Computed values

HfSiO₄ (I4̄m2)
functional: DFT-PBEsol
remark: without LO-TO splitting
top zone-centre optical mode: 1071 cm-1
expt.: HfSiO4 (I41/amd): highest zone-centre phonon = 1022 cm⁻¹ (powder, Raman spectroscopy)

KAg₂AsCl₆ (R3̄)
functional: DFT-PBEsol
atomic volume: 28.0 Å3/atom